Computed values

mBEEF run on BFN (Ba₂FeNbO₆) [P4/mmm, tetragonal], P4/mmm ordered phase, 67% dissimilar pairs (remark: doubtful: it includes the strain energy of another functional's geometry) finished: energy per atom referenced to the Fm3̄m atomic arrangement = 19.66 meV per atom
N12 run on Y₆IrSe₁₂ [R3̄, rhombohedral] finished: N(E) within ~0.4 eV of E_F = 0.820 states/eV per atom
r2SCAN run on Ca₅Au₄Ga [P4/mmm, tetragonal] (remark: doubtful) finished: N(E) within ~0.2 eV of E_F = 0.644 states/eV per atom
LDA run on PdGa6 [P4/mmm] finished: N(E) within ~0.2 eV of E_F = 0.330 states/eV per atom
GW (G₀W₀@r²SCAN) run on MgLa₂Te₄ [R3̄m, rhombohedral] finished: theoretical E_g^dir = 2.735 eV
LDA run on Ti₇Ni [I4/mmm, tetragonal] finished: formation enthalpy = -0.04 eV/atom
HSE06 run on CsKZn₂P₂ [P3̄m1, trigonal] finished: formation enthalpy = -0.49 eV/atom
HSE06+D3 run on TeAsI [P3m1, trigonal] finished: V/N = 31.4 Å3/atom
MACE-MPA-0 (machine-learned potential) run on LaYTa2O8 [C2] finished: V/N = 13.3 Å3/atom
HSE06 run on Cd₅HgS₃Te₃ [Cm, monoclinic], under biaxial strain of +0.8% in the (001) plane finished: lattice parameter along the a axis = 16.43 Å, unit-cell parameter b = 4.449 Å, length of lattice vector c = 10.38 Å, crystallographic density D_x = 5.646 g/cm3, average nearest-neighbor distance = 2.636 Å, shortest Hg–neighbor distance in the first coordination shell = 2.629 Å
r2SCAN run on SiGe [P6₃mc, hexagonal] finished: Debye temperature from elastic wave velocities = 476.2 K
PBEsol run on CaFeOTe [P2₁/m, monoclinic] finished: maximum spin magnetic moment on a single atom = 3.115 Bohr magnetons
MACE-MPA-0 (machine-learned potential) run on TaSi₆CGe₆ [R3m, rhombohedral] finished: bulk modulus K = 83 GPa
rev-vdW-DF2 run on Ta₃TiC₂Ge₂ [P3m1, trigonal] finished: N(E) within ~0.2 eV of E_F = 0.448 states/eV per atom
HSE06 run on MgZr₂Pt₉ [P4/mmm, tetragonal], under biaxial strain of -1% in the (110) plane finished: V/N = 15.6 Å3/atom
HSE06 run on Zr₄N₃ [Cmmm, orthorhombic], under biaxial strain of +2.4% in the (001) plane finished: theoretical bandgap energy = 0.00 eV
HSE06 run on rock-salt magnesium sulphide finished: theoretical E_g^dir = 4.830 eV
r²SCAN+D3(BJ) run on C₁₆H₁₀HgN₄O₂ [P1̄, triclinic] finished: electron effective mass = 1.03 m0
HSE06 run on Mg₄YSe₅ [I4/mmm, tetragonal] finished: theoretical bandgap energy = 0.00 eV
HSE06+D3(BJ) run on P [Pa-3], at 4.5 GPa (remark: doubtful) finished: N(E) within ~0.4 eV of E_F = 0.231 states/eV per atom
MACE-MPA-0 (machine-learned potential) run on Pt₂SnSi₂ [P6₃/mmc, hexagonal] (remark: without LO-TO splitting) finished: top zone-centre optical mode = 314 1/cm
PBEsol run on CaCuAsF [P4/nmm], -0.5% uniaxial strain along [100] finished: V/N = 15.9 Å3/atom
r2SCAN run on NiSn₂ [Fmmm, orthorhombic] finished: N(E) within ~0.4 eV of E_F = 0.423 states/eV per atom
r²SCAN+rVV10 run on HRhS₂ [Pmn2₁, orthorhombic], under biaxial strain of -1.6% in the (010) plane finished: strain energy per atom = 4.878 meV per atom, half-trace of the in-plane stress tensor (compression negative) = -3.092 GPa
r2SCAN run on RhAgRu₆ [P2/m, monoclinic] finished: Debye temperature from elastic wave velocities = 481.8 K
PBEsol run on Hf4InC3 [P63/mmc] (remark: doubtful: two programs disagree under PBEsol) finished: imaginary part of the refractive index at 589 nm = 2.465
PBEsol run on potassium pentafluoromanganate(III) (K₂MnF₅) [P4/mmm, tetragonal] (remark: not the ground state) finished: V/N = 17.0 Å3/atom
PET-OMat-S (machine-learned potential) run on MnFe₃ [P4/mmm, tetragonal] finished: ΔE relative to P2/m = -11.57 meV per atom
SevenNet-l3i5 (machine-learned potential) run on La2CuO4 [Cmce] finished: V/N = 14.0 Å3/atom [experiment: volume 13.58 Å³/atom (diffraction)]
HSE06 run on wolframite-type magnesium tungsten oxide, under biaxial strain of +1% in the (001) plane finished: longest center-to-vertex distance in the W coordination polyhedron = 2.136 Å, perpendicular strain ε_⊥ along the (001) normal = -0.637 %
HSE06 run on Ba₂CdS₃ [Pnma, orthorhombic] finished: crystallographic density D_x = 4.688 g/cm3, average nearest-neighbor distance = 2.742 Å, lattice parameter along the a axis = 12.18 Å, unit-cell parameter b = 4.342 Å, length of lattice vector c = 12.94 Å, mean distance between the cadmium site and the 4 closest atoms = 2.538 Å [experiment: a = 8.915, b = 4.336, c = 17.244 Å (on the paper's own axes)]
LC-ωPBE run on NaAgI₆ [P1̄, triclinic], under biaxial strain of -0.75% in the (001) plane (remark: doubtful: it relaxed to a cell whose proportions differ from the given one's by over 8%) finished: theoretical E_g^dir = 5.461 eV, strain energy per atom = 0.203 meV per atom, half-trace of the in-plane stress tensor (compression negative) = -0.098 GPa